Calculated properties

Crystal; Space group; Method; Energy of formation [eV/atom]; expt.
hexagonal Re47Pt; P-62m; r²SCAN; 0.0; -
trigonal Hf2Pb2B; P-3m1; r²SCAN; -0.3; -
monoclinic PbTaF7; C2/c; r²SCAN; -3.2; -
rhombohedral KCu4Sn2; R-3m; r²SCAN; -0.1; -
tetragonal TlBi(AsO4)2; I-4m2; r2SCAN+rVV10; -1.3; -
orthorhombic HfTiO4; Cmm2; r²SCAN; -3.5; HfTiO4 (orthorhombic alpha-PbO2 type, disordered, Pbcn): formation enthalpy = -2034 kJ/mol (powder, 298 K, oxide-melt solution calorimetry with tabulated oxide enthalpies)
trigonal Li3LaP2; P-3m1; r²SCAN; -1.2; -
ilmenite-type NaNbO3; R-3; r2SCAN+rVV10; -2.8; NaNbO3 (Pbcm): formation enthalpy = -1315.9 kJ/mol (298 K)